Computed values

WTiS4 (space group Imma); GGA-PBEsol; volume: 17.6 Å³/atom
MgZn3S4 (space group P3m1), -3.6% uniaxial strain along [0001]; PET-MAD-S 1.6 (machine-learned potential); volume: 20.0 Å³/atom
ordered ZrSe1.5S0.5 (space group Cm); LDA; volume: 22.8 Å³/atom
LiZnPO4 (space group Pnma); GGA-PBEsol; volume: 10.1 Å³/atom; vs experimental value: LiZnPO4 (Cc): volume 12.02 Å³/atom (diffraction)
Co7Ir3 (space group P3m1), (0001) in-plane biaxial strain of -0.5%; PET-OMat-S (machine-learned potential); volume: 12.2 Å³/atom
Ni6InAs (space group P4/mmm), +1.2% biaxial strain in the (100) plane; GGA-PBE; volume: 12.4 Å³/atom
ReY3B7 (space group Cmcm), (001) in-plane biaxial strain of -2.4%; GGA-PBEsol; volume: 11.2 Å³/atom; vs experimental value: unstrained ReY3B7 (Cmcm): volume 11.86 Å³/atom (diffraction)
Ag2HgSiO4 (space group Pc), +0.8% uniaxial strain along [010]; SevenNet-l3i5 (machine-learned potential); volume: 15.1 Å³/atom
LaB2 (space group I4/mmm); PET-OMat-S (machine-learned potential); volume: 19.1 Å³/atom
ScGe2SbTe5 (space group P3m1), ε_[1-100] = +0.5%, uniaxial; rev-vdW-DF2; volume: 29.2 Å³/atom
YCo5 (space group P6/mmm); MACE-MPA-0 (machine-learned potential); volume: 13.8 Å³/atom; vs experimental value: volume 13.88 Å³/atom (diffraction)
Au4Ti (space group I4/m); LDA; volume: 16.3 Å³/atom
B20 MnSi (space group P213); PET-OMat-S (machine-learned potential); volume: 11.6 Å³/atom; vs experimental value: volume 11.84 Å³/atom (diffraction)
NiTb2As2 (space group P6_3/mmc); GGA-PBE; volume: 21.0 Å³/atom
VTi3O8 (space group C222), ε_[100] = -1%, uniaxial; GGA-PBEsol; volume: 11.2 Å³/atom
ordered RuGe0.25Si0.75 (space group R3); GGA-PBE; volume: 13.7 Å³/atom
SnAg2Sc2 (space group P4/mbm); PET-OMat-S (machine-learned potential); volume: 21.0 Å³/atom
TlErSe2 (space group R-3m); PET-OMat-S (machine-learned potential); volume: 29.1 Å³/atom
Ga2InN3 (space group Imm2); PET-OMAD-S (machine-learned potential); volume: 12.6 Å³/atom
Au2AgLiCl8 (space group P-1); SevenNet-0+D3(BJ) (machine-learned potential); volume: 23.0 Å³/atom
Al8YRb (space group C2/m); LDA; volume: 20.7 Å³/atom
Al5NP3As (space group Cm); PET-OMat-S (machine-learned potential); volume: 18.8 Å³/atom
L12 GaPt3 (space group Pm-3m); LDA; volume: 14.5 Å³/atom; vs experimental value: GaPt3 (P4/mbm): volume 14.76 Å³/atom (diffraction)
Sn2Cd2AsP3 (space group Cm); PET-OMAD-S (machine-learned potential); volume: 25.8 Å³/atom
Al, ε_[111] = -2%, uniaxial; GGA-PBE; volume: 16.4 Å³/atom; vs experimental value: unstrained Al (Fm-3m): volume 16.41 Å³/atom (diffraction)
MoWS3Se (space group P3m1); PBE+D3(BJ); volume: 17.9 Å³/atom
ordered Ge0.25Si0.75O2 (space group Cmmm); GGA-PBEsol; volume: 8.3 Å³/atom
AlGaSc2N4 (space group R3m), at 9 gigapascals; GGA-PBE; volume: 9.9 Å³/atom
chalcopyrite ZnGeAs2 (space group I-42d); PBE+rVV10L; volume: 23.2 Å³/atom; vs experimental value: volume 22.40 Å³/atom (diffraction)
Pt5Ni3 (space group Cmm2), +1% biaxial strain in the (100) plane; GGA-PBE; volume: 14.3 Å³/atom
SnTiSr2O6 (space group I4/m); RPBE; volume: 13.3 Å³/atom
W5Mo2 (space group Fmmm), -3% biaxial strain in the (001) plane; EAM (force field); volume: 15.3 Å³/atom